DFT results

According to PBE+D3(BJ), a sheet of HfZrSe2Te2 (C2/m) (1 layer) has a computed VBM–CBM gap of 0.00 eV.
At the PBE0@PBE level, the (11-20) surface plane of trigonal MgZnO2 (P3m1, #156) (9.8 Å thick layer) shows a computed VBM–CBM gap of 4.62 eV. Experimentally, MgZnO2 (alloy, P63mc) has a band gap of 4.5 eV (film).
According to revPBE, spinel MgRh2O4 has a computed VBM–CBM gap of 1.14 eV.
At the DFT-LDA level, the (11-20) surface plane of trigonal PdNiSi (P3m1, #156) (5.9 Å thick layer) shows a computed VBM–CBM gap of 0.00 eV.